Computed values

Experiment gives Ti3Sb (Pm-3n) a volume of 17.76 Å³/atom (diffraction). We ran DFT-HSE06 on Ti3Sb (Cmcm) and found that its volume is 17.3 Å^3/atom.
We ran DFT-PBEsol on Ir2Si (Fm-3m) and found that its min. optical phonon freq. at Γ (imag. as negative) is 160.0 cm-1.